Calculated properties

G0W0@r²SCAN, before the exciton gives Na₈Al₆Si₆O₂₅ [No. 195] a calculated QP gap Eg (G₀W₀, no e–h interaction) of 3.92 eV.
r²SCAN+U predicts that CoFe₃(PO₄)₄ [No. 6] has a maximum magnetic moment on an individual atom of 3.98 μB, a magnetization of 0.04 T and a ferromagnetic stabilization energy relative to the lowest competing magnetic order of -51 meV per magnetic atom.
diffusion Monte Carlo on cohesion (with LDA's fixed nodes) predicts that CaWO4 [I41/a] has a cohesive energy E_coh from diffusion quantum Monte Carlo of 6.26 eV atom⁻¹.
r²SCAN predicts that KY(CO3)2 [C2/c] has a crystallographic density Dx of 3.17 g cm⁻³, an energy relative to competing phases of -46 meV/atom and a cohesive energy Ec of 6.05 eV atom⁻¹.
HSE gives LiMgAs [P4/nmm] a calculated Eg^dir of 2.03 eV.
r²SCAN predicts that the (103) surface plane of LiGeBO₄ [No. 82] (remark: may be polar) has a surface energy σ of 1.66 J/m2.
diffusion Monte Carlo on cohesion (with LDA's fixed nodes) predicts that strontium iodide (SrI₂) [No. 62] has a cohesive energy E_coh from diffusion quantum Monte Carlo of 3.48 eV atom⁻¹. Experimentally, SrI2 (Pbca) has a cohesive energy of 234.3 kcal/mol (298 K).
HSEsol predicts that hafnium molybdenum antimonide (HfMoSb₄) [No. 8] has a calculated electronic band gap of 0.00 eV.
r²SCAN gives copper chromium oxide (Cu₆CrO₈) [No. 225] a volume per atom of 12.2 A^3/atom.
r²SCAN predicts that Dy3AsS2 [Immm] (remark: 4f moments left out) has a magnetic moment of 0.00 μB/atom.
r²SCAN predicts that strontium lead tin telluride (SrPb₂SnTe₄) [No. 123] has a shear modulus of 24 GPa and a modulus of elasticity in tension of 60 GPa.
a photovoltaic cell's simulation (drift-diffusion from r²SCAN+rVV10 and HSE06, with an input set by hand) gives Bi₃In₂Se₇I [No. 62] (light: 638, lifetime: 1, gap: HSE06, bands: semilocal, shift: 0.39) (remark: with an input set by hand) a monochromatic cell efficiency η at 638 nm of 10.7 %, a PV cell open circuit voltage under laser light (λ = 638 nm) of 1.23 V, a short-circuit current density Jsc normalized to laser irradiance at 638 nm of 145 mA/W and a fill factor (FF) under a 638 nm laser of 60 %.
HSE gives magnesium zinc oxide (MgZnO₂) [No. 156] a volume per atom of 11.9 A^3/atom.
r²SCAN+rVV10 gives calcium yttrium sulfide (Ca₅Y₃S₈) [No. 166] a bulk elastic modulus of 77 GPa.
r²SCAN predicts that NaGaSi₂O₆ clinopyroxene has a magnetic moment of 0.00 μB/atom.
r²SCAN gives β-Ga₂O₃ a magnetic moment of 0.00 μB/atom.
AFQMC on cohesion (with the RPA's size correction) gives LiSiB [No. 216] an AFQMC cohesive energy of 4.29 eV atom⁻¹ and a relative correlation contribution to the cohesive energy of 35 %.
r²SCAN+U+rVV10 predicts that the (011) surface of Ba2Cu2O5 [Pna21] has a surface energy σ of 0.83 J/m2.
G0W0@r²SCAN (with r²SCAN's spin-orbit coupling added) predicts that P₄Se₅ [No. 33] has a calculated direct bandgap Eg,dir (G0W0 with SOC) of 2.83 eV and a calculated energy of the minimum direct gap above Eg in G₀W₀ with SO coupling of 0.02 eV.
r²SCAN predicts that manganese tin antimonide (Mn₄SnSb₃) [No. 187] has a crystallographic density Dx of 6.82 g cm⁻³, an energy relative to competing phases of 8 meV/atom, a cohesive energy Ec of 3.16 eV atom⁻¹ and a density of states at the Fermi energy of 0.39 per eV per atom.
a photovoltaic cell's simulation (drift-diffusion, with HSE06's gap and AMSET on r²SCAN's bands) gives Ge₅Si₁₁ [No. 1] a monochromatic cell efficiency η at 520 nm of 13.7 %, a fill factor (FF) under a 520 nm laser of 72 %, a short-circuit current density Jsc normalized to laser irradiance at 520 nm of 392 mA/W and a PV cell open circuit voltage under laser light (λ = 520 nm) of 0.49 V.
r²SCAN+rVV10 gives silver cadmium indium selenide (AgCd₂InSe₄) [No. 121] a crystallographic density Dx of 5.66 g cm⁻³, an energy relative to competing phases of 1 meV/atom and a cohesive energy Ec of 3.02 eV atom⁻¹.
r²SCAN gives lithium thorium nitride (Li₂ThN₂) [No. 164] a crystallographic density Dx of 7.00 g cm⁻³, an energy relative to competing phases of -114 meV/atom and a cohesive energy Ec of 4.95 eV atom⁻¹. In the lab, Li2ThN2 (P-3) shows a density of 6.95 g/cm³ (X-ray density).
AFQMC on the volume (with the RPA's size correction) gives lead gallium oxide (PbGa₂O₄) [No. 40] a B_AFQMC of 66.7 GPa, a V_AFQMC of 15.08 A^3/atom and an AFQMC volume correction of -0.5 %. In experiments on PbGa2O4 (Ama2), the volume is 15.07 Å³/atom (diffraction).
the RPA on the spins' coupling (on r²SCAN+U's orbitals) gives Sr₂CoSi₂O₇ [No. 113] (remark: too small to rank the orders) a RPA ferromagnetic stabilization energy of -1 meV per magnetic atom.
r²SCAN predicts that the (0001) surface plane of CaAl₂As₂O₇ [No. 155] has an ionisation energy of 5.32 eV.
r²SCAN predicts that HfZr5N4 [R-3m] has a shear modulus of 112 GPa and a modulus of elasticity in tension of 283 GPa.
GGA-PBEsol gives the (213̄4) surface plane of scandium aluminum oxide (Sc₃AlO₆) [No. 148] an ionisation energy of 5.43 eV.
r²SCAN gives HoPdAl intermetallic [No. 189] (remark: 4f moments left out) a magnetic moment of 0.00 μB/atom.
derived from AFQMC on cohesion (with the RPA's size correction) gives strontium tin sulfide (Sr₃SnS₄) [No. 65] a correlation part of the cohesive energy of 1.53 eV atom⁻¹.
r²SCAN+rVV10 predicts that the (213̄0) surface plane of hexagonal Y(OH)₃ has a surface energy σ of 0.58 J/m2.
r²SCAN gives Ca₂SBr₂ [No. 164] a crystallographic density Dx of 3.09 g cm⁻³, an energy relative to competing phases of 10 meV/atom and a cohesive energy Ec of 4.32 eV atom⁻¹.